DFT results

Nb8AsP7 (Cmm2), at 6 GPa by N12 → volume 15 Å³/atom
tetragonal Ga3BN2P2 (No. 115) by LDA → mean electron effective mass 0.17 m_e
cubic Bi12SnO20 (No. 197) by r2SCAN (remark: without LO-TO splitting) → highest zone-center phonon frequency 642 cm-1
orthorhombic Rb2Ag2HfS4 (No. 21) by r2SCAN → volume 28 Å³/atom
rhombohedral BaSnTe2 (No. 166) by PBEsol → formation energy -1.0 eV/atom
rhombohedral Ga3Al2N3Sb2 (No. 160) by HISS (remark: doubtful) → density of states within about 0.2 eV of the Fermi level 0.133 states/eV per atom
hexagonal TiS (No. 194), -1.6% biaxial strain in the (10-10) plane by r2SCAN → lowest optical phonon at the zone centre (negative if imaginary) 248.8 cm⁻¹
orthorhombic SrNb2O6 (No. 55) by PBE0-1/3 → calculated band gap 5.7 eV; vs experiment: SrNb2O6 (P21/c): band gap 4.18 eV (powder, UV-vis diffuse reflectance absorption edge)
hexagonal Mg2W3O8 (No. 186) by HSE06 (remark: doubtful: the cells may differ in a second way, such as a distortion that only some of them made, so their differences needn't come from the stated change) → volume 11 Å³/atom
orthorhombic HfRhSi2 (No. 31) by AM05 → formation energy -0.8 eV/atom
monoclinic ZrO2 (P21/c), -1.2% uniaxial strain along [010] by GW (G₀W₀@HSE06) → calculated smallest direct gap 5.775 eV; vs experiment: unstrained ZrO2 (monoclinic, P21/c): smallest direct gap 5.3 eV (electron energy loss spectroscopy)
cubic ZrFeRhGa (No. 216), -0.75% biaxial strain in the (001) plane by HSEsol (remark: doubtful) → calculated smallest direct gap 0.745 eV